| Crystal | Space group | Functional | Remark | Result | measured |
|---|---|---|---|---|---|
| TaF5 | I4/mmm | hybrid DFT (HSE06) | - | calculated minimum direct band gap 7.24 eV | - |
| monoclinic Cd3 Se2 Te2 Zn1 | #4 | hybrid DFT (HSE06) | - | calculated minimum direct band gap 1.65 eV | - |
| pyrite-type SnO2 | - | r2SCANh | - | calculated minimum direct band gap 2.67 eV; density ρ 7.63 g/cm3; energy relative to competing phases 104 meV/atom | SnO2 (cassiterite, P42/mnm): density = 6.99 g/cm³ (pure material); SnO2 (rutile, P42/mnm): band gap = 3.8 eV (powder, UV-vis-NIR diffuse reflectance) |
| monoclinic S3 Se2 Te1 W3 | #8 | hybrid DFT (HSE06) | - | calculated minimum direct band gap 1.66 eV | - |
| monoclinic B4 F6 O6 Sr3 | #5 | hybrid DFT (HSE06) | - | calculated minimum direct band gap 8.49 eV; density ρ 4.06 g/cm3; energy relative to competing phases 34 meV/atom | - |
| rhombohedral Ba1 Mg1 S2 | #166 | hybrid DFT (HSE06) | - | calculated minimum direct band gap 3.64 eV | - |
| tetragonal Au2 I4 K1 Tl1 | #97 | hybrid DFT (HSE06) | - | calculated minimum direct band gap 3.46 eV | - |
| hexagonal Pa1 Rb2 Se6 Ta1 | #186 | hybrid DFT (HSE06) | - | calculated minimum direct band gap 0.38 eV; calculated Eg^SOC 0.35 eV | - |
| monoclinic Ag1 Al1 Be1 Te3 | #9 | hybrid DFT (HSE06) | - | calculated minimum direct band gap 2.75 eV; density ρ 5.27 g/cm3; energy relative to competing phases 29 meV/atom | - |
| Cs5Co2O7 | P-1 | r2SCAN+U | - | calculated minimum direct band gap 0.94 eV | - |
| NaDyS2 | R-3m | hybrid DFT (HSE06) | 4f levels left out | calculated minimum direct band gap 3.98 eV | - |
| monoclinic Mo1 O6 Rh2 | #3 | hybrid DFT (HSE06) | - | calculated minimum direct band gap 0.98 eV | - |
| monoclinic Li1 O2 V1 | #12 | hybrid DFT (HSE06) | - | calculated minimum direct band gap 2.99 eV | - |
| orthorhombic Cd1 Na2 O2 | #33 | DFT (r2SCAN) | - | calculated minimum direct band gap 1.09 eV | - |
| orthorhombic Ag1 Au1 Se1 | #74 | hybrid DFT (HSE06) | - | calculated minimum direct band gap 3.43 eV; density ρ 3.61 g/cm3 | - |
| orthorhombic O5 Sb2 Si1 | #36 | hybrid DFT (HSE06) | - | calculated minimum direct band gap 4.39 eV | - |